## sperrylite (PtAs2)
r2SCAN results
theoretical bandgap: 0.3 eV
lab value: band gap 0.55 eV

## Ge2(CN2)N2 [Pbca, No. 61]
r2SCAN results
theoretical bandgap: 3.7 eV

## La2BeB7 [Pmc21, No. 26]
r2SCAN results
theoretical bandgap: 0.0 eV

## α-NbO2
DD-r²SCANH with spin-orbit coupling results
theoretical bandgap: 1.4 eV
lab value: band gap 0.88 eV

## RuIr3O8 [Immm, No. 71]
r2SCAN results
theoretical bandgap: 0.0 eV

## NaWS4 [P1, No. 1]
HSE06 results
theoretical bandgap: 1.9 eV

## GaAsO4 [I41md, No. 109]
HSE06 results
theoretical bandgap: 2.4 eV

## K2BiPaO6 [F-43m, No. 216]
r2SCAN results
theoretical bandgap: 1.0 eV

## PdPtBi2 [P-3m1, No. 164]
r2SCAN results
theoretical bandgap: 0.0 eV

## Ni23Ge6Se4 [Amm2, No. 38]
r²SCAN+rVV10 results
theoretical bandgap: 0.0 eV

## orthorhombic-I ZrO2 [Pbca, No. 61]
HSE06 results
theoretical bandgap: 5.4 eV
lab value: ZrO2 (phase not stated): band gap 5.8 eV (gate oxide)

## Zn5InGaO8 [P21/m, No. 11]
HSE06 results
theoretical bandgap: 2.8 eV

## NaLi2Sr2GaAs2Te2 [P21/c]
HSE06 results
theoretical bandgap: 1.9 eV

## double perovskite Ba2ScTaO6 [Fm-3m]
HSE06 results
theoretical bandgap: 4.7 eV
lab value: band gap 4.66 eV (powder, diffuse reflectance)

## antiperovskite Mg3AsN [Pm-3m, No. 221]
r²SCANh results
theoretical bandgap: 2.5 eV

## MgV2O6 [C2/c, No. 15]
HSE06 results
theoretical bandgap: 4.4 eV